DFT results

formula; symmetry; experiment; functional; volume [Å³ per atom]
Na2LiI5; C2/m; -; r²SCAN+rVV10; 35.0
CuCrS₂ (copper chromium disulfide); R3m; volume 16.20 Å³/atom (4 K, diffraction); r²SCAN+rVV10; 16.1